DFT results

LiCuHgI<sub>4</sub> (P222, no. 16); HSEsol; computed band gap: 1.75 eV
tantalum (Im-3m, no. 229), at 6 GPa; spline MEAM (force field); volume: 17.8 Å³ per atom; vs observed: Ta (Im-3m) at ambient pressure: volume 18.01 Å³/atom (diffraction)
InGaAlP<sub>3</sub> (Cc, no. 9); r2SCAN (remark: doubtful: it includes the strain energy of another functional's geometry); energy relative to the Cm order with 71% unlike pairs: -0.885 meV/atom
MgCdZnSe<sub>3</sub> (P3m1, no. 156); MS2; electron effective mass: 0.14 electron masses
ordered AlAs<sub>0.5</sub>Sb<sub>0.5</sub> (P-4m2, no. 115), P222 order; HSE06; energy relative to the P-4m2 order: 0.000 meV/atom
ordered Bi<sub>2</sub>Se<sub>0.5</sub>S<sub>0.5</sub> (P-3m1, no. 164); r2SCAN+rVV10; formation energy: -0.19 eV per atom
LuAP (P6<sub>3</sub>/mmc, no. 194); PBEsol; volume: 11.3 Å³ per atom
Ni<sub>5</sub>Pd<sub>3</sub> (I4/mmm, no. 139), -1% biaxial strain in the (001) plane; PBEsol; magnetic moment: 0.58 μB per atom
rock-salt hafnium nitride (Fm-3m, no. 225), -0.8% biaxial strain in the (001) plane; PET-OMat-S (machine-learned potential) (remark: without LO-TO splitting); highest zone-center phonon: 495 cm⁻¹
NbSiC<sub>2</sub> (P6<sub>3</sub>mc, no. 186); PBEsol; formation energy: 0.14 eV per atom
ordered PtPdGe<sub>0.5</sub>Si<sub>1.5</sub> (Pm, no. 6), -3% uniaxial strain along [001]; r2SCAN; lattice constant a: 5.677 Å; lattice constant b: 3.624 Å; lattice constant c: 11.79 Å; density: 10.40 g/cm³; mean distance to the nearest neighbour: 2.438 Å; shortest distance from Pt to its first shell of neighbours: 2.404 Å
ScYN<sub>2</sub> (P4/mmm, no. 123); PBEsol; bulk modulus: 186 GPa
Cs4SnPI3 (P-6m2), +0.5% uniaxial strain along [0001]; SevenNet-l3i5+D3(BJ) (machine-learned potential); energy relative to the unstrained cell: 0.114 meV/atom; uniaxial stress, positive in tension: 0.135 GPa
NbTiAl<sub>10</sub> (R-3, no. 148); PET-OMAD-S (machine-learned potential); formation energy: -0.23 eV per atom
Cu3Au-type MnPt<sub>3</sub>; PBE; volume: 15.1 Å³ per atom; vs observed: volume 14.83 Å³/atom (diffraction)
Lu<sub>4</sub>ZrO<sub>4</sub>Se<sub>4</sub> (C2/m, no. 12); r2SCAN (remark: doubtful: it includes the strain energy of another functional's geometry); formation energy: -3.03 eV per atom
ordered Ba<sub>1.5</sub>Sr<sub>0.5</sub>ZrSnO<sub>6</sub> (I4mm, no. 107); PBE; computed band gap: 2.50 eV
trigonal magnesium antimonide, on the lattice of Mg3Bi2; PBEsol (remark: doubtful); shear modulus (Hill average): 14.10 GPa; Young's modulus (Hill average): 37.07 GPa; elastic constant C11: 61.91 GPa; elastic constant C12: 27.58 GPa; elastic constant C13: 14.81 GPa; elastic constant C33: 62.90 GPa; vs observed: unstrained Mg3Sb2 (P-3m1): shear modulus 15.7 GPa (resonant ultrasound spectroscopy), Young's modulus 41 GPa (approximate value)
AlBNAs (P-6m2, no. 187), on the lattice of AlBNP; PBE+D3(BJ) (remark: doubtful); mean electronic relative permittivity: 12.82
α-iron; PBE; volume: 11.4 Å³ per atom; vs observed: volume 11.64 Å³/atom (10 K, diffraction)
ordered Zr<sub>0.5</sub>Ti<sub>0.5</sub>Ge (R-3m, no. 166); LDA; density of states within about 0.2 eV of the Fermi level: 0.268 states/eV per atom
ZrTi2Ni2Si3 (Pm); LAK; volume: 15.0 Å³ per atom
MoAg (Cmmm, no. 65), +1.6% biaxial strain in the (001) plane, other dimensions held; PBEsol; density of states within about 0.2 eV of the Fermi level: 0.691 states/eV per atom; mean Fermi velocity: 5.690 10⁵ m/s; energy relative to the unstrained cell: 12.23 meV/atom; mean in-plane stress, positive in tension: 7.598 GPa
Ga4Al4N5P3 (Pm); LAK; computed smallest direct gap: 0.174 eV
In<sub>2</sub>CeAs<sub>2</sub> (P-3m1, no. 164); PET-OMat-S (machine-learned potential); volume: 26.8 Å³ per atom
InMnH<sub>3</sub> (R3m, no. 160); PBEsol; density of states within about 0.2 eV of the Fermi level: 0.260 states/eV per atom; spin polarisation near the Fermi level: -0.33 %; largest spin moment on one atom: 1.053 μB
TiN (P63/mmc); r2SCAN; density of states at the Fermi level: 0.509 states/eV per atom
CuCNTe (R3m); PBEsol+U; electron effective mass: 0.68 electron masses
Li<sub>2</sub>ZnSnS<sub>4</sub> (I-42m, no. 121), +0.75% uniaxial strain along [100]; r2SCAN; energy relative to the unstrained cell: 0.103 meV/atom; uniaxial stress, positive in tension: 0.227 GPa
Hf<sub>5</sub>ZrN<sub>6</sub> (C2/m, no. 12), -3% biaxial strain in the (001) plane, other dimensions held; PBE; computed band gap: 0.00 eV
ordered W<sub>0.5</sub>Mo<sub>0.5</sub>Se<sub>2</sub> (P-6m2, no. 187), -1.6% biaxial strain in the (0001) plane; LDA; hole mass (harmonic mean over directions): 1.018 m_e; energy relative to the unstrained cell: 8.164 meV/atom; mean in-plane stress, positive in tension: -4.111 GPa
TiSn3S4Se4 (Cm); PBEsol; volume: 24.0 Å³ per atom